Simulation summary

compound; space group; system; functional; remark; result; expt.
ordered Sc0.25Al0.75N; Pm; +2% biaxial strain in the (100) plane; HSE06+BSE; -; n(589 nm) with excitonic effects 2.417; -
Al3BN2P2; P-4m2; at 8 GPa; HSE; -; theoretical E_g^dir 1.152 eV; -
ordered Hg0.75Zn0.25Te; I-42m; -; GGA-PBEsol; -; atomic volume 33 Å³/atom; -
RuPb2; I4/mcm; at 3 GPa; GGA-PBEsol; -; lowest q = 0 optical phonon frequency ν_opt (minus sign if imaginary) 54.50 cm-1; -
TaTi3S4Se4; P3m1; -; r²SCAN+D3(BJ); -; formation energy -1.2 eV per atom; -
BaRh2O6; P-31m; -; HSE; -; theoretical bandgap energy 0.0 eV; -
TaVIr2O8; Immm; +1% biaxial strain in the (001) plane; r²SCAN; -; total magnetic moment per atom 0.0 μ_B/atom; -
RuRhAl2; Fm-3m; -; LDA (VWN); -; theoretical bandgap energy 0.0 eV; -
ZrVBr6; P-31m; at 4.5 GPa; rVV10; -; total magnetic moment per atom 0.0 μ_B/atom; -
CsMnSe2; I-4m2; -; r²SCAN; -; atomic volume 31 Å³/atom; -
Mn9CoPt2; P-3m1; -; AM05; "not the ground state; doubtful: it includes the strain energy of another functional's geometry"; formation energy -0.1 eV per atom; -
Li2InGaS4; I-4; at 8 GPa; GGA-PBEsol; -; static relative permittivity 8; -
ordered GeS0.5Se1.5; Cm; -3.6% biaxial strain in the (001) plane; SevenNet-l3i5+D3(BJ) (machine-learned potential); without LO-TO splitting; highest optical phonon frequency at Γ 402 cm-1; -
VB2 (vanadium diboride); R-3m; on the lattice of WB2; PET-OMAD-S (machine-learned potential); without LO-TO splitting; highest optical phonon frequency at Γ 903 cm-1; -
Au5Sn; C2/m; -; GGA-PBEsol; -; atomic volume 18 Å³/atom; Au5Sn (R32): volume 17.88 Å³/atom (diffraction)
Ba2Cd3Ge; R-3m; -; GGA-PBEsol; -; lowest q = 0 optical phonon frequency ν_opt (minus sign if imaginary) 51.70 cm-1; -